## KO3Br (R3m), -1% biaxial strain in the (0001) plane
DFT-PBE results
static k value: 6.4
expt.: unstrained KO3Br (R3m): static permittivity 7.3 (298 K, at 2 MHz)

## cubic Cs₂AgGaBr₆
PET-OMat-S (machine-learned potential) results
volume: 33.1 Å^3/atom

## tungsten sulfide (WS₂) (P6₃/mmc, No. 194), biaxially strained by +1.2% in the (0001) plane
optB88-vdW results
volume: 18.8 Å^3/atom
expt.: unstrained WS2 (P63/mmc): volume 17.68 Å³/atom (diffraction)

## F1 P1 V1 (Cmmm, No. 65)
PW91 results
remark: not the ground state
electronic DOS in a window of about ±0.2 eV centered on the Fermi energy: 0.668 states/eV per atom
spin polarisation near the Fermi level: 55.86 %
highest spin moment of any atom: 2.155 Bohr magnetons

## molybdenum sulfide (MoS₂), 2D sheet
DFT-PBEsol results
calculated E_gap: 1.79 eV

## Mo1 Nb1 S1 Se3 (P3m1, No. 156)
rev-vdW-DF2 results
min. optical phonon freq. at Γ (imag. as negative): 22.98 cm⁻¹

## I1 La1 S4 Ti2 (P4/mmm, No. 123)
SevenNet-l3i5 (machine-learned potential) results
C44: 10.46 GPa

## calcite-type VBO₃ (R3̄c, No. 167), alternating spin-up and spin-down (0001) planes
DFT-PBE results
highest spin moment of any atom: 1.509 Bohr magnetons
total energy referenced to the ferromagnetically initialised calculation: 98.24 meV per V atom

## C1 N1 Nb1 Ta1 (P3m1, No. 156)
WC results
remark: doubtful: it includes the strain energy of another functional's geometry
enthalpy of formation: -0.81 eV atom⁻¹

## PtAgCuAl intermetallic (Pmmm, No. 47), -0.8% uniaxial strain parallel to [010]
SevenNet-l3i5 (machine-learned potential) results
volume: 14.7 Å^3/atom

## AlH3 (R-3c), at 1.5 GPa
PET-MAD-S 1.6+D3(BJ) (machine-learned potential) results
min. optical phonon freq. at Γ (imag. as negative): 300.2 cm⁻¹

## ordered Hf₀.₅Zr₀.₅N (P4/mmm, No. 123)
DFT-PBE results
elastic-constant Debye temperature TD: 562.7 K

## As1 B4 P2 Sb1 (Pmm2, No. 25)
DFT (LDA) results
vL (polycrystal): 8.283 km/s
transverse sound velocity vt of the polycrystalline aggregate: 5.330 km/s
elastic-constant Debye temperature TD: 737.7 K

## lead bismuth tantalum oxide (Pb₂BiTaO₆) (Pmm2, No. 25), pressurized to 1.5 GPa
HSE06@PBE results
calculated min. direct gap: 2.429 eV

## elpasolite Rb₂KVF₆, -3.6% uniaxial strain parallel to [111]
LAK results
electronic DOS in a window of about ±0.2 eV centered on the Fermi energy: 0.558 states/eV per atom
spin polarisation near the Fermi level: 100 %
highest spin moment of any atom: 1.864 Bohr magnetons

## indium aluminum oxide (InAlO₃) (I4/mcm, No. 140), fixed YAlO₃ cell
mBJ results
calculated E_gap: 2.06 eV

## ordered ZrGe₀.₅Si₀.₅O₄ (P4̄m2, No. 115), biaxially strained by -1.5% in the (100) plane
DFT-PBEsol results
electron effective mass: 0.75 m₀

## cubic BaSnO₃
TPSS results
remark: doubtful: it includes the strain energy of another functional's geometry
enthalpy of formation: -2.35 eV atom⁻¹

## ordered InP₀.₂₅As₀.₇₅ (R3m, No. 160), -2.4% uniaxial strain parallel to [112̄0]
DFT-PBEsol results
volume: 27.2 Å^3/atom

## NiAuMg₂ intermetallic (P4/mmm, No. 123), biaxially strained by -1% in the (110) plane
DFT-PBE results
lattice parameter along the a axis: 4.437 Å
unit cell dimension c: 3.283 Å
density: 7.820 g/cm³
average nearest-neighbor distance: 2.760 Å
minimum first-shell distance around Mg: 2.760 Å
longest Mg bond length in the first coordination shell: 3.283 Å

## tantalum molybdenum carbide (TaMo₂C₃) (P6̄m2, No. 187), +1.6% uniaxial strain parallel to [0001]
PET-OMat-S (machine-learned potential) results
energy difference ΔE with respect to the unstrained lattice: 5.390 meV per atom
axial stress under uniaxial loading (tensile positive): 9.860 GPa

## fluorite-type AuAl₂
SCAN results
electronic DOS in a window of about ±0.2 eV centered on the Fermi energy: 0.287 states/eV per atom
average band velocity magnitude at EF: 11.44 10⁵ m/s

## barium zirconium tin oxide (Ba₂ZrSnO₆) (P4/mmm, No. 123)
MACE-MPA-0 (machine-learned potential) results
remark: without LO-TO splitting
top zone-centre optical mode: 662 cm⁻¹

## FeCo₂Pt intermetallic (C2/m, No. 12)
SCAN results
total magnetic moment per atom: 1.82 Bohr magnetons per atom

## FeCo₂ intermetallic (P6̄m2, No. 187), pressurized to 8 GPa
DFT-PBEsol results
remark: doubtful: a reported test of magnetic order or of stability may not show what is said of it
highest spin moment of any atom: 1.552 Bohr magnetons

## TaTi4C5 (R-3m), +1.5% biaxial strain in the (0001) plane
r²SCAN+rVV10 results
volume: 10.6 Å^3/atom

## Ge1 In2 O7 Si1 (Cm, No. 8), sheared by +4.5% between the [001] and [010] axes
DFT-PBE results
calculated min. direct gap: 2.611 eV

## ordered Al₀.₅In₀.₅GaO₃ (P3̄m1, No. 164), (0001) in-plane biaxial strain of +1%, no out-of-plane cell relaxation
DFT-PBE results
calculated E_gap: 2.09 eV

## ordered In₀.₅Ga₀.₅Se₀.₇₅Te₀.₂₅ (P3m1, No. 156)
RPBE+D3 results
harmonic mean of the directional hole effective masses: 0.128 m₀

## Pb1 S1 Sn1 Te1 (R3m, No. 160)
MACE-MPA-0 (machine-learned potential) results
enthalpy of formation: -0.41 eV atom⁻¹

## palladium iridium silicide (PdIrSi₂) (Pmm2, No. 25), fixed PdNiSi₂ cell
DFT-PBEsol results
remark: doubtful: the average over energy may be far from the value at the Fermi level itself, and can even change the other way
electronic DOS in a window of about ±0.4 eV centered on the Fermi energy: 0.344 states/eV per atom

## TaRuIrCo intermetallic (Pmmm, No. 47)
DFT-r2SCAN results
electronic DOS in a window of about ±0.2 eV centered on the Fermi energy: 0.761 states/eV per atom
average band velocity magnitude at EF: 4.084 10⁵ m/s